Computed values

r2SCAN meta-GGA predicts that Ti₃Ru₃Ir₂RhAl₃ (space group Imm2) has a density of 10.12 g/cm³, a mean distance to the nearest neighbour of 2.621 Å, a lattice constant a of 4.282 Å, a lattice constant b of 12.85 Å, a lattice constant c of 6.056 Å and a mean distance from Rh to its 8 nearest neighbours of 2.621 Å.
r2SCAN meta-GGA predicts that CdPbAs₂ (space group P4̄m2) (on the lattice of CdSnAs2) has a mean distance to the nearest neighbour of 2.619 Å and a mean distance from the Pb site to its 4 nearest neighbours of 2.688 Å.
SCAN+rVV10 predicts that TeSe₃O₈ (space group Pm) has a volume of 14.1 Å³ per atom.
DFT (PBEsol) gives WMoRhRu (space group Pmmm) a density of states within about 0.2 eV of the Fermi level of 0.784 states/eV per atom, a mean Fermi velocity of 5.765 10⁵ m/s, a shear modulus (Hill average) of 150.4 GPa, a Young's modulus (Hill average) of 389.1 GPa, a Drude plasma energy (mean over directions) of 7.760 eV and a resistivity times mean free path, ρλ (mean over directions) of 5.863 10⁻¹⁶ Ω m².
PET-MAD-S 1.6 (machine-learned potential) predicts that Mg₂Zn₂S₃Te (space group P3m1) (remark: without LO-TO splitting) has a highest zone-center phonon of 401 cm⁻¹.
DFT (PBEsol) predicts that MgCd3Se2Te2 (space group Amm2) (remark: doubtful) has a static dielectric constant of 10.6.
PET-OMAD-S (machine-learned potential) predicts that GaAl2PSb2 (space group P3m1) has a shear modulus (Hill average) of 29.74 GPa, a Young's modulus (Hill average) of 76.16 GPa, an elastic constant C11 of 102.2 GPa, an elastic constant C12 of 37.77 GPa, an elastic constant C13 of 31.61 GPa and an elastic constant C33 of 113.8 GPa.
Experiment gives LuVO4 (I41/a) a highest zone-centre phonon of 830 cm⁻¹ (Raman). DFT (PBEsol) gives scheelite-type LuVO₄ (remark: without LO-TO splitting) a highest zone-center phonon of 825 cm⁻¹.
DFT (PBEsol) gives SrInClBr₂ (space group P2₁/m) (-2.4% biaxial strain in the (001) plane) an energy relative to the unstrained cell of 3.140 meV/atom and a mean in-plane stress, positive in tension of -0.665 GPa.
SG4 gives K₂ScF₅ (space group P4/mmm) (remark: doubtful) an electron effective mass of 3.70 electron masses.
Experiment gives unstrained ZnAl2O4 (Fd-3m) a volume of 9.44 Å³/atom (diffraction). rigid-ion Morse (force field) gives ZnAl₂O₄ spinel (space group Fd3̄m) (-0.75% uniaxial strain along [110]) a volume of 9.3 Å³ per atom.
r2SCAN meta-GGA predicts that BiAuOSe (space group Cmme) (remark: doubtful: the gap is so narrow that the bands may be crossed or inverted) has a calculated band gap of 0.02 eV.
DFT-LDA predicts that TiZn3 (space group P4/mmm) has a density of states within about 0.2 eV of the Fermi level of 0.517 states/eV per atom.
r2SCAN meta-GGA gives Cs₂Ge₂O₃ (space group R3̄m) a calculated smallest direct gap of 1.450 eV.
PET-OMat-S (machine-learned potential) predicts that Ca₂Mn₄N₂AsP (space group Amm2) (remark: not the ground state) has a bulk modulus of 134 GPa.
DFT-LDA predicts that L12 Au₃Cu (remark: doubtful) has a density of states within about 0.2 eV of the Fermi level of 0.331 states/eV per atom.
DFT (PBEsol) gives InGaAl2Sb4 (space group P-4m2) an elastic constant C13 of 38.02 GPa, an elastic constant C33 of 74.80 GPa, an elastic constant C44 of 34.20 GPa, a Poisson's ratio (Hill average) of 0.273, a Vickers hardness (empirical estimate) of 4.081 GPa and a longitudinal speed of sound in a polycrystal of 4.171 km/s.
r2SCAN+rVV10 predicts that PbCdS₂ (space group C2/m) has a formation energy of -0.75 eV per atom.
HSE12s gives W₃MoSe₄Te₄ (space group Pmm2) a calculated band gap of 1.24 eV.
In the lab, Sb2Te (P-3m1) shows a highest zone-centre phonon of 162 cm⁻¹ (film, Raman at room temperature). r2SCAN+D3(BJ) gives Sb₂Te (space group P4/nmm) (remark: without LO-TO splitting) a highest zone-center phonon of 147 cm⁻¹.
r2SCAN meta-GGA predicts that ScZrV2P2 (space group I4mm) has a volume of 15.3 Å³ per atom.
DFT-LDA gives IrAgCu2 (space group P4/mmm) (at 10 GPa) (remark: without LO-TO splitting) a highest zone-center phonon of 281 cm⁻¹.
DFT-LDA gives SrIr₂In₂ (space group I4/mmm) a volume of 21.7 Å³ per atom.
DFT (PBEsol) predicts that MgMnP (space group P4/nmm) has a volume of 14.1 Å³ per atom.